First-principles data

Within DFT (r2SCAN), BaPt2Al (Pnma) is found to have an average volume per atom of 21.8 Å^3/atom.

In the lab, GaLaO3 (R-3c) shows a volume of 11.91 Å³/atom (diffraction). rhombohedral GaLaO3 (R-3c, No. 167) was studied in r²SCAN+rVV10, where its average volume per atom equals 11.7 Å^3/atom.

Within r²SCANh, La7Cu16ZrO32 (P1) is found to have an average volume per atom of 11.7 Å^3/atom.

Within r²SCANh, hexagonal NbYN2 (P63/mmc, No. 194) is found to have an average volume per atom of 12.1 Å^3/atom.